DFT results

B2 nickel monoaluminide by DFT-LDA -> atomic volume 11.4 A^3/atom [experiment: volume 11.96 Å³/atom (diffraction)]
La3O4ScSe4 (space group C2) by GGA-PBEsol -> bulk modulus K 92 GPa
F2Mn2OSe2Sr2 (space group I4/mmm) by GGA-PBEsol -> magnetic moment 0.00 μ_B/atom
HfIrRuTl (space group F-43m) by DFT-LDA -> DOS near EF (about ±0.2 eV) 0.156 states/eV per atom, Fermi velocity averaged over the Fermi surface 4.078 10⁵ m/s
AgInMgTi (space group P4mm) by AM05 -> enthalpy of formation -0.11 eV atom⁻¹
BiKNaRb (space group F-43m) by SCAN+rVV10 -> conduction-band effective mass 0.07 mₑ
MgGeN2 (space group I-42d) by GGA-PBEsol -> static k value 9.3
AuCu2Sn (space group I-4m2) by GGA-PBEsol -> bulk resistivity at room temperature 11.7 micro-ohm cm